Simulation summary

## Cu2HfY in P4/mmm, No. 123, with the lattice vectors of YHfZn2
LDA results
density of states within about 0.2 eV of the Fermi level: 1.207 states/eV per atom
mean Fermi velocity: 2.408 10⁵ m/s

## Ni7Au in Fm-3m
r2SCAN results
spin polarisation near the Fermi level: -76.98 %
largest spin moment on one atom: 0.854 μB

## TaNbWMo in P4mm
HSE06 results
remark: without LO-TO splitting
highest zone-center phonon: 266 cm-1

## Au2Rb2SeS in Amm2, No. 38
PET-OMAD-S (machine-learned potential) results
energy of mixing from RbAuS and RbAuSe in the Cmcm structure: 1.860 meV/atom

## W2P3 in P-6m2, No. 187
r2SCAN results
density of states within about 0.2 eV of the Fermi level: 0.228 states/eV per atom

## Al2NiMo in P4/mmm, No. 123
r2SCAN results
remark: doubtful: differences from other cells or methods may come from unequal k-meshes, smearings or other settings
lowest optical phonon at the zone centre (negative if imaginary): 126.6 cm⁻¹

## SnGaAuS4 in I-4, No. 82
r2SCAN results
remark: without LO-TO splitting
highest zone-center phonon: 352 cm-1

## AuIr3 in R-3m, No. 166, under biaxial strain of +2% in the (0001) plane, other dimensions fixed
PBEsol results
remark: without LO-TO splitting
highest zone-center phonon: 195 cm-1

## SnNiNb in F-43m, No. 216, at 1.5 gigapascals
MACE-MPA-0 (machine-learned potential) results
volume: 17.7 Å³/atom

## AgYAs in P63/mmc, No. 194
TM results
formation energy: -0.73 eV/atom

## TiZr2Zn in P4/mmm, No. 123
PBEsol results
remark: doubtful: it relaxed to a cell whose proportions differ from the given one's by over 8%
resistivity at 300 K: 49.9 μΩ cm

## SnCoCd2 in P63/mmc, No. 194
MACE-MPA-0 (machine-learned potential) results
volume: 19.0 Å³/atom

## silver gallium selenide in I-42d, No. 122, with the lattice vectors of AgGaS2
HSE06 results
computed smallest direct gap: 1.858 eV
experiment: unstrained AgGaSe2 (chalcopyrite, I-42d): band gap 1.83 eV (300 K)

## AlGaIn2Se4 in C2, No. 5, under biaxial strain of +4.5% in the (001) plane
HISS results
computed band gap: 2.11 eV

## Au2SnSb in R-3m, -1.5% biaxial strain in the (11-20) plane
optB88-vdW results
density of states within about 0.2 eV of the Fermi level: 0.494 states/eV per atom
mean Fermi velocity: 9.710 10⁵ m/s
energy relative to the unstrained cell: 2.682 meV/atom
mean in-plane stress, positive in tension: -1.273 GPa

## MgCd3Te4 in P-4m2
PET-OMAD-S+D3(BJ) (machine-learned potential) results
remark: without LO-TO splitting
highest zone-center phonon: 273 cm-1

## BaTiS3 in Cmmm, on the lattice of BaHfS3
r2SCAN results
computed band gap: 0.21 eV
experiment: unstrained BaTiS3 (hexagonal room-temperature phase, P63cm): band gap 0.3 eV (300 K, scanning tunnelling spectroscopy)

## LiCa2PSe in P4/mmm, -1.5% biaxial strain in the (001) plane
r2SCAN results
lowest optical phonon at the zone centre (negative if imaginary): -79.81 cm⁻¹
mean electronic relative permittivity: 6.042
long-wavelength refractive index (mean over directions): 2.458

## BiSb3O8 in C2, No. 5, under biaxial strain of +3% in the (001) plane, other dimensions fixed
PBEsol results
energy relative to the unstrained cell: 18.76 meV/atom
mean in-plane stress, positive in tension: 7.175 GPa

## Al3MgBa in I-4m2, No. 119, +2% uniaxial deformation along [100]
MS-PBEl results
computed band gap: 0.00 eV

## SnHf2S3Se3 in P3m1, No. 156
r2SCAN+D3(BJ) results
electron effective mass: 0.48 m_e

## SnHgAg2SeS3 in Cm, No. 8
HSE06 results
volume: 25.7 Å³/atom

## Co3Fe2Mn in P4/mmm, No. 123
PBEsol results
magnetic moment: 2.26 μB/atom

## Zn2Cu3Sb in P-3m1, No. 164
PBEsol results
volume: 14.7 Å³/atom

## ZnHg2MgTe4 in R3m, No. 160
r2SCAN results
volume: 33.3 Å³/atom

## Zr3C2 in P-3m1, No. 164, under biaxial strain of -0.75% in the (11-20) plane
r2SCAN results
lattice constant a: 3.333 Å
lattice constant c: 8.040 Å
density: 6.355 g/cm³
mean distance to the nearest neighbour: 2.275 Å
shortest distance from C to its first shell of neighbours: 2.249 Å
longest distance from C to its first shell of neighbours: 2.390 Å

## hcp rhodium
r2SCAN results
volume: 13.8 Å³/atom
experiment: Rh (Fm-3m): volume 13.75 Å³/atom (diffraction)

## ZrS3 in P21/m, +3% uniaxial strain along [010]
LDA results
energy relative to the unstrained cell: 7.338 meV/atom
uniaxial stress, positive in tension: 4.121 GPa

## Sn2AgSb in R3m, No. 160
PBEsol results
lowest optical phonon at the zone centre (negative if imaginary): 74.57 cm⁻¹

## Cu2CdGeS2Te2 in Fmm2
r2SCAN results
density: 5.471 g/cm³
mean distance to the nearest neighbour: 2.416 Å
lattice constant a: 8.240 Å
lattice constant b: 8.285 Å
lattice constant c: 11.23 Å
mean distance from the Ge site to its 4 nearest neighbours: 2.442 Å

## Al2Cd2CaSe6 in P1, No. 1
r2SCAN results
static dielectric constant: 9.2

## In2NAs in P3m1, +3% biaxial strain in the (10-10) plane, other dimensions held
PBEsol results
electron-phonon coupling constant λ: 0.290
electrons' mean free path at 300 K: 9.395 nm